{"compound": "zinc-blende AlAs", "space_group": "F-43m", "experiment": "volume 22.67 Å³/atom (diffraction)", "method": "GFN1-xTB (tight binding)", "atomic volume [Å³/atom]": 21.7}
{"compound": "ordered PbGe0.5Si0.5", "space_group": "Pmm2", "method": "PET-OMAD-S (machine-learned potential)", "atomic volume [Å³/atom]": 30.5}
{"compound": "ordered GaSe0.5S0.5", "space_group": "Pmn21", "method": "PBEsol", "atomic volume [Å³/atom]": 21.1}
{"compound": "Hf2TaGe4Si2", "space_group": "C222", "method": "PBEsol", "atomic volume [Å³/atom]": 16.3}
{"compound": "ordered Hf0.25Ti0.75O2", "space_group": "P-4m2", "method": "LDA+U", "atomic volume [Å³/atom]": 9.8}
{"compound": "2H-CoAgO2", "space_group": "P63/mmc", "method": "PBE", "atomic volume [Å³/atom]": 11.2}
{"compound": "BiBa3N", "space_group": "P63/mmc", "method": "PBEsol", "atomic volume [Å³/atom]": 32.7}
{"compound": "LuCo3B2 (lutetium cobalt boride)", "space_group": "P6/mmm", "experiment": "volume 10.77 Å³/atom (diffraction)", "method": "PBE", "atomic volume [Å³/atom]": 10.7}